Calculated properties

With hybrid DFT (HSE06), we obtain for Ca2 Cd1 Se2 Te2 Zn1 (space group Pmm2, orthorhombic) a calculated band gap of 1.97 eV.
Calculations on Be2 Ge1 P4 Sn1 (space group I4̄, tetragonal) (biaxially strained by -1.5% in the (001) plane, cell otherwise fixed) with TASK yield a calculated band gap of 1.29 eV.
Calculations on Ga5P3As2 (space group Imm2) with DFT (r2SCAN) yield a calculated band gap of 1.66 eV. In the lab, GaAs0.4P0.6 (alloy, F-43m) shows a band gap of 2.1 eV (300 K).
With GW (G₀W₀@r²SCAN), we obtain for I2 Rb1 (space group I4/mmm, tetragonal) a calculated band gap of 3.90 eV.
With ωB97X, we obtain for zinc fluorozirconate (space group R3̄, rhombohedral) (-0.8% [0001] uniaxial strain) a calculated band gap of 13.58 eV.
With HSE06+D3(BJ), we obtain for WMo2S4Te2 (space group Cm) (+2% uniaxial strain along [010]) a calculated band gap of 1.18 eV.
With HISS+SOC, we obtain for O6 Pb1 Sc2 Sn1 (space group R3, rhombohedral) a calculated band gap of 3.91 eV.
With DFT (r2SCAN), we obtain for K1 Po2 Y1 (space group P6₃/mmc, hexagonal) a calculated band gap of 1.47 eV.
With DFT (r2SCAN), we obtain for CaYB2O6 (space group R-3) (on the lattice of BaYB2O6) a calculated band gap of 0.00 eV.
Calculations on pyrochlore Lu2Ti2O7 (space group Fd-3m) with DD-RSH-CAM+SOC yield a calculated band gap of 5.47 eV.
Calculations on F2 Fr1 K1 (space group R3̄m, rhombohedral) with CAM-B3LYP yield a calculated band gap of 9.99 eV.
With DD-RSH-CAM+SOC, we obtain for Ga1 Li2 Lu1 S4 (space group I4̄, tetragonal) a calculated band gap of 5.13 eV.
With hybrid DFT (HSE06), we obtain for Mg1 S2 Zn1 (space group Pmc2₁, orthorhombic) a calculated band gap of 3.91 eV.
With HISS+SOC, we obtain for TaPt2S2Se4 (space group P3m1) a calculated band gap of 0.00 eV.
Calculations on Ag1 Al5 Ga2 (space group Fmmm, orthorhombic) with LDA (VWN) yield a calculated band gap of 0.00 eV.
With hybrid DFT (HSE06), we obtain for Al2 As2 Ga1 Sb1 (space group Imm2, orthorhombic) a calculated band gap of 1.68 eV.